Crystal; Space group; System; Theory; Remark; Result; lab value
Rb2TiF6; P-3m1; -; HSE; -; calculated least direct gap 7.23 eV; -
Cu₂Al₂SeS₃; Pm, monoclinic; -; HSE06+D3; -; volume 18.7 Å³/atom; -
CaHfN₂; R3̄m, rhombohedral; -; HSE; -; calculated least direct gap 2.34 eV; -
H/Si₁Ge₁/H slab under 1.5% compressive strain with a hole density of 8×10¹² cm⁻²; -; -; VASP (PBE, rigid bands); -; "Stark shift of the gap -68 meV; gate voltage -0.327 V; capacitance-equivalent thickness 1.75 nm"; -
dilute Sb in Cu (200 °C); -; -; PBEsol energies in the five-frequency model; -; activation energy of the solute's diffusion 1.72 eV; -
BaAgAs; P4/nmm, tetragonal; -; r²SCAN; -; calculated least direct gap 0.15 eV; -
Mn₃GeC; Pm3̄m, cubic; -; r²SCAN; -; magnetic moment 0.00 μB/atom; -
system of composition CI₂(CH₃)(CN); -; -; VASP (PBE-TS); -; "lattice energy 81.3 kJ/mol; molar volume 98.6 cm³/mol"; -
Zr₂Ir₃Ga; P6₃/mmc, hexagonal; -; r²SCAN; -; volume 16.6 Å³/atom; -
TiN on thirteen monolayers of aluminum nitride on GaN strained by +0%, with indium in atomic plane 6 of the channel; -; -; our DFT code (LDA); planes in order from the GaN; "sheet density 29.9 10¹²/cm²; mean barrier height 1.89 eV; least buckling of a nitride plane 0.54 Å; depth of the electron gas 11.1 Å; subband splitting 0.638 eV"; -
rutile tin dioxide; P4₂/mnm, tetragonal; (2 1 0) facet; r²SCAN; -; surface energy 1.61 J/m2; -
Sc2Ti2O7; Fd-3m; -; r²SCAN; -; magnetic moment 0.00 μB/atom; -
LiMgHfPd; P4/nmm, tetragonal; -; r²SCAN; -; "density 6.95 g/cm³; energy above competing phases 12 meV/atom; cohesive energy 3.87 eV/atom; states at Fermi level 0.57 per eV per atom"; -
trigonal lithium hexafluorozirconate; -; -; an optimally tuned hybrid with spin-orbit coupling; -; calculated band gap 12.17 eV; -
SrAgAs; P63/mmc; -; GGA-PBE; -; volume 25.5 Å³/atom; volume = 24.55 Å³/atom (diffraction)
SiC: 4H-SiC with 3 C, 1 P and 1 H added, and 1 Si removed, in charge state +1, structure ef56b2; -; -; our DFT code (PBEsol); -; energy from the start 1.12 eV; -